First-principles data

compound  space group  case  method  remark  result  experiment
orthorhombic Hg1 Li2 S2 Se2 Si1  Fmm2  -  LDA  -  B0 45 GPa  -
EuCo4P3  P4/mmm  -  PBEsol+SOC  -  near-Fermi-level density of states (DOS, window half-width ≈ 0.2 eV) 0.675 states/eV per atom; largest local spin magnetic moment μ_spin 6.416 Bohr magnetons; largest magnitude of the atomic orbital moment μL 0.351 Bohr magnetons  -
D022 NbAl3  I4/mmm  -  r²SCAN  -  unit-cell parameter a 3.830 Å; lattice parameter c 8.570 Å; ρ_calc 4.592 g cm⁻³; average nearest-neighbour interatomic distance 2.709 Å  a = 3.841, c = 8.641 Å; NbAl3 (DO22, I4/mmm): density = 4.5 g/cm³ (approximate)
monoclinic C4 Nb3 Ta1  P2_1/m  pressure: 3 GPa  PET-OMat-S (machine-learned potential)  -  volume per atom 11 Å3/atom  -
tetragonal Ag2 Ni1 Pd9  P4/mmm  under biaxial strain of -3% in the (001) plane, other dimensions fixed  GGA-PBEsol  doubtful: the k-mesh, or the interpolation on it, may be too coarse  largest local spin magnetic moment μ_spin 0.733 Bohr magnetons  -
hexagonal Au2 Pd3 Sr1  P6/mmm  -  HSE  -  calculated energy gap 0.0 eV  -
TaReTe4  Pmmn  -  rev-vdW-DF2  -  electron effective mass 0.94 m_0  -
orthorhombic Ga3 In1 P2 Sb2  Cmm2  -  B3PW91  -  volume per atom 26 Å3/atom  -
cubic F6 Na1 W1  Fm-3m  -  PET-OMat-S (machine-learned potential)  -  B0 22 GPa  -
Gd3ZrO  P-4m2  -  r²SCAN  -  B0 65 GPa  -
trigonal Co2 Ni1 Pd3  P3m1  -  GGA-PBEsol  -  volume per atom 13 Å3/atom  -
tetragonal Co1 Pt3  P4/mmm  -  OFR2  -  volume per atom 14 Å3/atom  Co1 Pt3 (Pm-3m): volume = 14.06 Å³/atom (diffraction)